Computed values

Calculations on BaAlSn (P-6m2) with vdW-DF2 yield a volume of 35.6 Å³/atom.
With LDA, we obtain for CaGe₂ (Cmmm) a volume of 22.2 Å³/atom.
Calculations on In₃GaN₄ (Pm) (biaxial ε∥ = +2%, (001) plane) with PBE yield a volume of 15.3 Å³/atom.
With MACE-MPA-0+D3(BJ) (machine-learned potential), we obtain for ScAlN₂ (R-3m) (at 12 gigapascals) a volume of 9.3 Å³/atom.
With SCAN, we obtain for A15 Mo3Si (Pm-3n) a volume of 14.5 Å³/atom. When it is measured, the volume is 14.64 Å³/atom (diffraction).
Calculations on In3Ga5N8 (Pm) with PET-OMat-S (machine-learned potential) yield a volume of 13.3 Å³/atom.
With PET-OMat-S (machine-learned potential), we obtain for TiBiSc2O6 (R32) (at 4 GPa) a volume of 12.4 Å³/atom.
With MACE-MPA-0+D3(BJ) (machine-learned potential), we obtain for trigonal Se (P3221) (+2% uniaxial strain along [0001]) (remark: doubtful: it relaxed to a cell whose proportions differ from the given one's by over 8%) a volume of 28.7 Å³/atom. Measurements on unstrained Se (P3121) find a volume of 26.10 Å³/atom (diffraction).
Calculations on BiSbS3 (R3m) with MACE-MPA-0+D3(BJ) (machine-learned potential) yield a volume of 24.8 Å³/atom.
Calculations on CoPtNi₂Si₄ (Pm) (biaxial ε∥ = -2%, (001) plane) with GFN1-xTB (tight binding) (remark: doubtful: it relaxed to a cell whose proportions differ from the given one's by over 8%) yield a volume of 13.7 Å³/atom.
Calculations on W₃MoGeSi₇ (Pm) (biaxial ε∥ = -2%, (010) plane) with PET-OMat-S (machine-learned potential) yield a volume of 13.4 Å³/atom.
Calculations on PdPtCu₆ (Fm-3m) with EAM (force field) yield a volume of 12.1 Å³/atom.
Calculations on half-Heusler MgNiBi (F-43m) (at 3 gigapascals) with PBEsol yield a volume of 18.9 Å³/atom.
With PBEsol, we obtain for BaSrBi₄O₁₂ (P2/m) a volume of 16.7 Å³/atom.
With PBEsol, we obtain for cristobalite-like GeSe₂ (I-42d) (-0.8% uniaxial deformation along [100]) a volume of 26.7 Å³/atom.
Calculations on inverse trirutile Mn₂TeO₆ (P4₂/mnm) (-1% uniaxial deformation along [110]) with PBEsol yield a volume of 10.4 Å³/atom.
Calculations on SbGa₂P₂As (Imm2) with PBE yield a volume of 24.9 Å³/atom.
Calculations on BiI (P6₃/mmc) with r²SCAN+rVV10 yield a volume of 46.2 Å³/atom. As measured, BiI (C2/m) has a volume of 39.31 Å³/atom (diffraction).
With PET-OMAD-S (machine-learned potential), we obtain for Bi₄Sn (I4/mmm) a volume of 29.3 Å³/atom.
Calculations on WMo₃C₄ (Imm2) with PET-MAD-S 1.6 (machine-learned potential) yield a volume of 10.4 Å³/atom.
Calculations on HfZrCl8 (P2) (+1.5% biaxial strain in the (001) plane) with optB88-vdW yield a volume of 27.2 Å³/atom.
Calculations on MnCl₂ (C2/m) (biaxial ε∥ = -2%, (001) plane) with rev-vdW-DF2 yield a volume of 21.7 Å³/atom.
With PBE+D3(BJ), we obtain for Bi₂Se₃ (Pnma) (biaxial ε∥ = -1%, (100) plane) a volume of 27.2 Å³/atom. In the lab, unstrained Bi2Se3 (Pnma) shows a volume of 28.11 Å³/atom (diffraction).
Calculations on RuIr₂NbO₈ (Cmm2) with SevenNet-l3i5 (machine-learned potential) yield a volume of 11.2 Å³/atom.
Calculations on In₆PN₅ (P31m) with PBEsol yield a volume of 16.8 Å³/atom.
With non-SCC DFTB (tight binding), we obtain for orthorhombic tridymite (SiO2) (C2221) (-0.8% biaxial strain in the (100) plane) a volume of 13.6 Å³/atom. In experiments on unstrained SiO2 (C2221), the volume is 15.08 Å³/atom (diffraction).
Calculations on B1 InAs with LDA yield a volume of 22.2 Å³/atom. Experimentally, InAs (F-43m) has a volume of 27.79 Å³/atom (diffraction).
With PBE+U, we obtain for Mg₄Co₂O₇ (Cmc2₁) a volume of 10.3 Å³/atom.
Calculations on BiFeO₂S (P4mm) (+1.5% uniaxial deformation along [110]) with PET-OMat-S (machine-learned potential) yield a volume of 17.0 Å³/atom.
Calculations on MgHgZn₆S₈ (P3m1) with PBEsol yield a volume of 20.3 Å³/atom.
Calculations on InNbC2 (P63mc) (+2.4% biaxial strain in the (11-20) plane) with PBEsol yield a volume of 15.7 Å³/atom.
With PBEsol, we obtain for LaPb₂TaO₆ (C2/m) (biaxial ε∥ = -2.4%, (001) plane) a volume of 15.0 Å³/atom.